Computed values

Calculations on the (101) face of Hf₂Ru (P4/mmm, tetragonal) (12.3 Å thick film) with HSE06 yield a calculated band gap of 0.0 eV.
Calculations on a neutral Sn vacancy (site 3 of 5) in Mg₃Sn₅O₈ (Pm, monoclinic) (32-atom cell, μi = μi(pure element)) with MACE-MPA-0+D3(BJ) (machine-learned potential) yield a formation energy of 1.7 eV.
With LDA, we obtain for the (101̄0) face of Ca₂CdO₃ (P3̄m1, trigonal) (11.7 Å thick film) a calculated smallest direct gap of 0.928 eV.
With PBEsol, we obtain for a (110) film of Ti6C5 (about 9 Å thick, with Zr for the outermost Ti) a work function of 2.4 eV.
With r2SCAN+SOC, we obtain for the (010) face of Ba₄Sr₃Ca₂ (C2/m, monoclinic) (6.7 Å thick film) a work function of 2.4 eV.
Calculations on the (100) surface of LiCl2 (P-1) (10.5 Å film) with HISS yield a calculated band gap of 5.1 eV.
With mBEEF, we obtain for a neutral As vacancy (site 3 of 6) in InGaAl4As6 (P3m1) (48-atom cell) (remark: doubtful: the moment doesn't fit the electron count, so bands are partly filled on this k-mesh) a net spin moment of the cell of 0.778 μB and a largest spin moment on one atom of 0.053 μB.
With HSE06, we obtain for ordered LiMg₀.₅Zn₀.₅N (R3m, rhombohedral) a formation energy of -0.5 eV/atom.
With r2SCAN, we obtain for KHBrI (Pm, monoclinic) a calculated widest gap near the Fermi level of 4.427 eV and a calculated gap between filled and empty levels of 4.427 eV.
With r2SCAN, we obtain for Sr₆Ru₃O₁₄ (P3, trigonal) (remark: not the ground state) a largest spin moment on one atom of 1.743 μB.
Calculations on Pb replacing Bi (site 3 of 3) in BiTeO₄ (P1, triclinic) (1/8 substitution) with LDA (remark: doubtful) yield a net spin moment of the cell of 0.320 μB and a largest spin moment on one atom of 0.083 μB.
With r2SCAN, we obtain for the (010) face of NbCo₆Al₅ (Cmmm, orthorhombic) (18.3 Å thick film) (remark: doubtful) a work function of 4.7 eV.
Calculations on the (110) face of ordered Rb₀.₅K₀.₅Br₀.₅I₀.₅ (P4/mmm, tetragonal) (10.4 Å thick film) with HSE06+D3(BJ) yield a calculated band gap of 5.1 eV.
Calculations on LaYBiTe (R3m, rhombohedral) with PET-MAD-S 1.6 (machine-learned potential) yield a shear modulus (Hill average) of 22.31 GPa, a Young's modulus (Hill average) of 58.05 GPa, an elastic constant C11 of 80.04 GPa, an elastic constant C12 of 28.80 GPa, an elastic constant C13 of 40.49 GPa and an elastic constant C33 of 59.74 GPa.
With r2SCAN+rVV10, we obtain for Mn2NiO8 (P-3) a formation energy of -1.2 eV/atom.
Calculations on a nanosheet of Hf₃SnS₈ (P2/m, monoclinic) (layer count 1) with rVV10 yield an ionization potential of 6.7 eV.
Calculations on the (110) surface of Au4Si (I-42m) (8.0 Å film) with r2SCAN yield a surface energy of 0.9 J/m2.
With HISS, we obtain for Bi replacing Te in ZrTe₂ (C2/m, monoclinic) (1/24 substitution) a density of states within about 0.4 eV of the Fermi level of 0.154 states/eV per atom.
With PBEsol, we obtain for a (110)-oriented film of CaZnIn₄ (thickness: approx. 13 Å, indexing: ordered cell, substitution: Sr for outermost Ca) a mean distance to the nearest neighbour of 2.882 Å, a height between the outermost atoms of 12.11 Å and a distance from a replaced site to the nearest atom of the rest of the film of 3.328 Å.
Calculations on Lu replacing Y (next to 3 As and 3 Te) in Y₈As₃Te₄Se (R3̄m, rhombohedral) (1/16 substitution) with r2SCAN yield a lattice constant a of 8.378 Å, a lattice constant c of 21.16 Å, a mean distance from the doped site to its 6 nearest neighbours of 2.963 Å and a change in volume per atom of -0.433 %.
With rVV10, we obtain for CaScSe₂ (P4/nmm, tetragonal) a density of states within about 0.4 eV of the Fermi level of 0.425 states/eV per atom.
With r2SCAN+D4+SOC, we obtain for LuH₂Br (R3̄m, rhombohedral) an electron effective mass of 0.63 m_e.
Calculations on a neutral Ni vacancy (site 5 of 6) in ordered PtNi₃Ge₁.₅Si₂.₅ (Pm, monoclinic) (32 atoms/cell) with SG4 yield a density of states within about 0.4 eV of the Fermi level of 0.321 states/eV per atom.
With PBEsol, we obtain for a neutral Al vacancy (next to 8 Al and 4 Cu) in IrCuAl₆ (P4/mmm, tetragonal) (32-atom cell, μi = μi(pure element)) a formation energy of 0.8 eV.
With PBEsol, we obtain for Ca₃Ni₇Ge₂ (R3̄m, rhombohedral) a volume of 15 Å³/atom.
With r2SCAN, we obtain for CaMnAsH (P4/nmm, tetragonal) (remark: doubtful) a formation energy of -0.7 eV/atom.
Calculations on Ta₄Si₃ (I4/mmm, tetragonal) with PBEsol yield a calculated band gap of 0.0 eV.
Calculations on YIr₂GaSi (P4/nmm, tetragonal) with r2SCAN+SOC yield a formation energy of -1.0 eV/atom.
With LDA, we obtain for the (001) face of Na₃Ca₂BiO₆ (Fddd, orthorhombic) (14.9 Å thick film) an ionization potential of 4.2 eV.
With HSE06, we obtain for Pb replacing In in In₂MnTeO₈ (Cmmm, orthorhombic) (1/4 substitution) a calculated widest gap near the Fermi level of 0.774 eV, a calculated gap between filled and empty levels of 0.318 eV, a net spin moment of the cell of 7 μB and a largest spin moment on one atom of 3.604 μB.
Calculations on a neutral Li-on-Zr antisite in LiZrRhSn (F-43m) (32-atom cell, from the pure elements) with r2SCAN+D3(BJ) yield a formation energy of 2.2 eV.
With HSE06, we obtain for Be replacing Cu (5-fold site) in mcbirneyite (Cu₃V₂O₈) (1/6 substitution) a calculated widest gap near the Fermi level of 2.823 eV, a calculated gap between filled and empty levels of 2.823 eV, a net spin moment of the cell of 5 μB and a largest spin moment on one atom of 0.771 μB. Experiment gives undoped Cu3V2O8 (P-1) a band gap of 2.18 eV (powder, diffuse reflectance).